DFT results

## MgMn4CoNi4 [Amm2]
r2SCAN results
mean atomic volume: 12 Å3/atom

## YbTaON2 [Pnma]
r2SCAN results
mean atomic volume: 12 Å3/atom

## Rb4BiSbCl12 [R-3]
r2SCAN+rVV10 results
mean atomic volume: 30 Å3/atom

## Th2CoSi3 [P6/mmm]
r2SCAN results
mean atomic volume: 20 Å3/atom

## KTl2YCl6 [Fm-3m]
r2SCAN0 results
mean atomic volume: 34 Å3/atom

## MnRuO3 [P-1]
r2SCAN+rVV10 results
mean atomic volume: 10 Å3/atom

## La4Pt5Bi [Pmmm], spin-unpolarized
PBE results
mean atomic volume: 25 Å3/atom

## InOF [Fddd]
PBE results
mean atomic volume: 13 Å3/atom
experiment: volume 12.48 Å³/atom (diffraction)

## Fe3Co3Si2 [P4_2/mcm]
r2SCAN+rVV10 results
mean atomic volume: 11 Å3/atom

## KMo3S3 [P6_3/m]
HSEsol results
mean atomic volume: 21 Å3/atom

## Hf3Ta2O11 [P21/c]
HSE06 results
mean atomic volume: 12 Å3/atom

## PtSnF6 [R-3]
r2SCAN results
mean atomic volume: 14 Å3/atom

## AcMnC [P4/nmm]
r2SCAN results
mean atomic volume: 20 Å3/atom

## CuCdPS4 [I-4]
r2SCAN results
mean atomic volume: 22 Å3/atom

## SiO2 [Immm]
r2SCAN results
mean atomic volume: 22 Å3/atom
experiment: SiO2 (P3221): volume 12.55 Å³/atom (diffraction)

## LiMn6Zn2Ge4 [Amm2]
r2SCAN results
mean atomic volume: 15 Å3/atom